PBEsol run on Al2BiLaO6 [P-3m1] finished: mean electron effective mass = 0.45 electron masses
r²SCAN run on ordered Sn0.25Si0.75 [P3m1], uniaxial strain ∥ [1-100]: +2.4% finished: mean transverse strain = -0.445 %
LDA run on SbGa2AlN4 [Pm] finished: density of states within about 0.2 eV of the Fermi level = 0.074 states/eV per atom
PBEsol run on 27R-silicon carbide [R3m], uniaxial strain ∥ [0001]: +4.5% finished: lattice constant a = 3.068 Å, lattice constant c = 71.06 Å, density = 3.104 g/cm³, mean distance to the nearest neighbour = 1.895 Å, shortest distance from C to its first shell of neighbours = 1.894 Å, longest distance from C to its first shell of neighbours = 1.962 Å [experiment: unstrained SiC (27R, R3m): a = 3.073, c = 67.86 Å, density = 3.21 g/cm³]
HSE06 run on ordered Si0.5Ge0.5C [P-6m2], (10-10) in-plane biaxial strain of -1.5% (remark: doubtful: it includes the strain energy of another functional's geometry) finished: energy relative to the unstrained cell = 4.512 meV/atom
PET-OMat-S+D3(BJ) (machine-learned potential) run on Al6As6GaSb [R3m] finished: volume = 23.6 Å³ per atom
LDA run on Ni2Ge [P63/mmc] (remark: doubtful: the average over energy may be far from the value at the Fermi level itself, and can even change the other way) finished: density of states within about 0.2 eV of the Fermi level = 0.577 states/eV per atom
PBE run on GaLaPtZn [R3m] finished: volume = 21.9 Å³ per atom
PBE run on CoS2 [Pa-3] finished: density of states within about 0.4 eV of the Fermi level = 0.494 states/eV per atom, spin polarisation near the Fermi level = 44.45 %, largest spin moment on one atom = 0.855 μB [experiment: ordered moment = 0.85 μB (for Co, neutron diffraction)]
r²SCAN run on ordered Sn0.3Si0.7 [R3m], (0001) in-plane biaxial strain of -0.8% finished: lattice constant a = 4.056 Å, lattice constant c = 50.45 Å, density = 3.830 g/cm³, mean distance to the nearest neighbour = 2.441 Å, shortest distance from Sn to its first shell of neighbours = 2.532 Å, longest distance from Sn to its first shell of neighbours = 2.608 Å
PBE run on AlGa2N6Sc3 [Cm], (100) in-plane biaxial strain of +0.8% finished: volume = 12.9 Å³ per atom
PET-MAD-S 1.6+D3(BJ) (machine-learned potential) run on O8Si3Zr [P2/m] finished: bulk modulus = 271 GPa
HSE06@PBE run on HfSSe3Sn [P3m1] finished: theoretical band gap = 0.91 eV
EAM (force field) run on Co3Fe4Ni [Pmm2], +2% biaxial (010) strain at constant perpendicular cell length finished: energy relative to the unstrained cell = 9.319 meV/atom, mean in-plane stress, positive in tension = 6.253 GPa
r²SCAN run on Ba4InNbO8 [C2/m], (100) in-plane biaxial strain of +3% finished: volume = 17.2 Å³ per atom
PBE run on P4SeTi2 [P-6m2] (remark: doubtful: it includes the strain energy of another functional's geometry) finished: formation energy = -0.10 eV per atom